DFT results

Formula; Symmetry; Case; Theory; Result; expt.
fergusonite lanthanum orthoniobate; -; -; HSE06; computed lowest direct bandgap 5.42 eV; optical gap = 4.35 eV (from a fit that allows for excitons, at an unstated temperature, by diffuse reflectance, on a powder)
cubic Cd1 Cs6 Pb8; Pa-3; temperature: 300; Boltzmann equation in r²SCAN+rVV10; mean phonon Γ/ω at 300 K (r2SCAN BTE) 8.21 %; -
tetragonal Al10 Cs2 Ge9 Hf1 O40 Tl8; P-4; -; HSE06; computed E_g 4.80 eV; -
cubic magnesium wolframate; P-43m; -; r²SCAN+U; net magnetization 0.00 μB/atom; -
tetragonal P2 Si3 Zn1; I-4m2; -; HSEsol; heat of formation -0.20 eV/atom; -
trigonal Al2 Co1 F12 O6 Ta3; P-3; ISPIN = 1; r²SCAN+rVV10; heat of formation -3.28 eV/atom; -
orthorhombic C1 Si1 Ta3; Cmcm; -; r2SCAN; "shear modulus 134 GPa; Young's modulus of elasticity 341 GPa"; -
Ag2AuTaTe4; P-42m; temperature: 300; Boltzmann equation in r²SCAN+rVV10; "orientation-averaged phonon thermal conductivity at 300 K from r²SCAN Boltzmann transport calculations 2.21 W m⁻¹ K⁻¹; r2SCAN BTE phonon thermal conductivity κ_ph in the direction of poorest heat conduction at 300 K 1.99 W m⁻¹ K⁻¹; max/min LTC anisotropy at 300 K (DFT-r2SCAN + BTE) 1.34; mean phonon Γ/ω at 300 K (r2SCAN BTE) 2.38 %; proportion of κ_L due to wave-like phonon tunnelling at 300 K (Boltzmann equation, r2SCAN) 1.82 %"; -
monoclinic As1 Be1 P1; C2/c; -; HSE06; "computed lowest direct bandgap 1.22 eV; density 3.70 g/cc; signed distance to the hull of all other phases (positive above) 38 meV/atom"; -
trigonal Al5 Nb3 O12; P-3c1; -; r2SCAN; net magnetization 0.00 μB/atom; -
tetragonal ordered Mg0.25Hg0.5Zn0.25Te; I-42m; temperature: 300; PBEsol; c-axis lattice thermal conductivity at 300 K (BTE, PBEsol) 1.09 W m⁻¹ K⁻¹; -
tetragonal Cd2 Cu1 S4 Sb2 Se2 Tl1; I-42m; -; r2SCAN; net magnetization 0.00 μB/atom; -
orthorhombic Al1 Ba3 Sb3; Cmce; -; r²SCAN+rVV10; B_0 35 GPa; -
Mg4SiAs; Cmmm; -; r2SCAN; net magnetization 0.00 μB/atom; -
rhombohedral Am1 Cu1 O2; R-3m; -; r²SCAN+U; computed E_g 0.19 eV; -
orthorhombic ordered Zr0.25Ti0.75O2; C222; -; HSE06; computed E_g 3.85 eV; -